Computed values

## MoZn3N4 (space group Pnma)
HSE results
computed least direct gap: 3.07 eV
computed band gap with spin-orbit coupling: 3.00 eV
density: 5.74 g/cm³
energy above competing phases: 36 meV/atom

## AgMg19Ge20N40 (space group P1)
r²SCAN results
energy of formation: -0.67 eV per atom

## CaSr2Li2Na2Si2N6 (space group Cm), gap: HSE06, wavelength: 589, thickness: 500
r2SCAN with independent particles and HSE06's gap, at long wavelengths results
long-wave refractive index by independent particles: 2.08
long-wave birefringence by independent particles: 0.076

## Sn3Na2O7 (space group P-1)
r²SCAN results
net moment: 0.00 μB per atom

## WNa2O4 (space group P-1)
r²SCAN results
shear modulus: 18 GPa
Young's modulus: 46 GPa

## Cs2AuH2 (space group P21/m), (21-2) surface
r2SCAN+rVV10 results
remark: perhaps lowered by a distortion
surface energy: 0.22 J/m²

## Mg22ScTb6 (space group R3m), interstitial H atom (H_{i})
r²SCAN results
remark: 4f moments left out
binding energy of one added H atom: 1.23 eV
volume that one added H atom takes up: -0.1 Å³
change of the cell's net moment with one H atom added: 0.00 μB

## Ge24N31H (space group R3m)
r²SCAN results
energy of formation: 0.00 eV per atom

## Ga3La2 (space group Cmcm)
r²SCAN results
density: 6.31 g/cm³
energy above competing phases: -1 meV/atom
cohesive energy: 4.05 eV/atom
states at Fermi level: 0.47 per eV per atom

## Hf2MgCaO6 (space group R-3)
r²SCAN results
density: 6.88 g/cm³
cohesive energy: 6.86 eV/atom

## GaNi3CoGe3 (space group R3)
r²SCAN results
volume: 12.3 Å³ per atom

## Bi2TbO4Cl (space group P4/mmm)
HSE results
remark: 4f moments left out
net moment: 0.00 μB per atom

## CsHS4 (space group P1)
HSE results
computed band gap: 2.78 eV

## Ir4Ba5As4Br2F4 (space group I4/mmm)
r2SCAN+rVV10 results
volume: 21.7 Å³ per atom

## CoWN2 (space group P63/mmc)
r²SCAN results
computed band gap: 0.00 eV

## Fe2RhAl2 (space group I4/mmm), (105) surface
r²SCAN results
work function: 4.72 eV

## KGaO2 (space group R-3m)
r2SCAN+rVV10 results
volume: 11.9 Å³ per atom
experiment: KGaO2 (Pbca): volume 15.07 Å³/atom (diffraction)

## Ta8Sc8KC12Br8 (space group P-3m1)
r²SCAN results
volume: 17.0 Å³ per atom

## Ba3TiO6 (space group I4/mcm)
r²SCAN results
net moment: 0.00 μB per atom

## GdLi31PO8Cl15 (space group Cm)
a learned potential, on a structure that the potential relaxed and DFT didn't results
volume by a learned potential, on a structure that it relaxed and DFT didn't: 13.64 Å³ per atom
formation energy by a learned potential, on a structure that it relaxed and DFT didn't: -2.042 eV per atom
energy above rivals by a learned potential, on a structure that it relaxed and DFT didn't: 62 meV per atom

## TaCuS3 (space group Pnma), (001) surface plane
r²SCAN results
surface energy: 0.18 J/m²

## CrCo7As24 (space group R-3)
r²SCAN results
shear modulus: 89 GPa
Young's modulus: 213 GPa

## Cs2LiPO4 (space group Cmc21)
r²SCAN results
volume: 17.7 Å³ per atom

## Ti2CsAs2O (space group P4/mmm)
r²SCAN results
surface energy of the lowest termination of the easiest face: 0.23 J/m²
work function of the lowest termination of the easiest face: 1.94 eV